Calculated properties

Formula  Symmetry  System  observed  Method  Remark  Result
BaMgF4  Cmc21  -  bulk modulus = 60.65 GPa (orthorhombic, 293 K, adiabatic, Hill average of measured single-crystal constants, ultrasonic pulse)  LAK, Reuss's bound, as under hydrostatic pressure  -  K_0 59 GPa
Zn2In2S5  R3m, no. 160  -  a = 3.85, c = 46.27 Å (IIIa, 300 K)  B3LYP  -  a 3.953 angstrom; unit cell dimension c 46.991 angstrom
B2 CsAu  -  -  a = 4.262 Å (diffraction)  MS2  -  a 4.254 angstrom
Na2CdSnS4  C2, no. 5  -  -  DFT-LDA  -  formation energy from the elements -0.79 eV atom⁻¹
NiTa2O6  P42/mnm  on the r2SCAN+U structure  -  r²SCAN+U with independent particles and HSE06's gap, at 589 nm  -  index of refraction 2.25; birefringence 0.0876
Cd2SiO4  Fddd  -  -  vdW-DF2  -  formation energy from the elements -2.00 eV atom⁻¹
orthorhombic OsB2  Pmmn  -  bulk modulus = 365 GPa  MS2  -  K_0 336 GPa
Cs2CuNbSe4  Fddd  -  -  rVV10  -  formation energy from the elements -0.99 eV atom⁻¹
Ba2YCu4O8  Cmmm, no. 65  -  bulk modulus = 112 GPa (powder, fitted with B' = 8, high-pressure X-ray diffraction)  r²SCANh  -  K_0 118 GPa
gurimite (Ba3V2O8)  -  -  -  HSE  -  formation energy from the elements -2.98 eV atom⁻¹
rock-salt SrS  Fm-3m, no. 225  based on the r²SCAN-rVV10 crystal structure  smallest direct gap = 4.83 eV (NaCl type, single crystal, 2 K, direct gap at X point)  PBE0  -  calculated minimum vertical gap between the valence and conduction bands 4.67 eV
Mo2S3  P21/m  -  volume = 16.48 Å³/atom (diffraction)  GGA-PBE  -  volume 16.7 Å³/atom
zinc-blende AlAs  F-43m  -  bulk modulus = 77 GPa (zincblende)  LAK  -  K_0 73 GPa
cubic Ag2MoO4  -  -  -  revPBE+D3  D3 may have made this false  high-frequency dielectric constant 5.17
Tl2O  R-3m, no. 166  -  a = 3.516, c = 37.84 Å (diffraction)  HSE  -  a 3.555 angstrom; unit cell dimension c 39.621 angstrom
Ba2TbNbO6  I4/m, no. 87  -  Ba(Tb0.5Nb0.5)O3 (alloy, perovskite): static permittivity = 39 (ceramic, at microwave frequencies)  r²SCAN+D3  -  ε(0) 40.4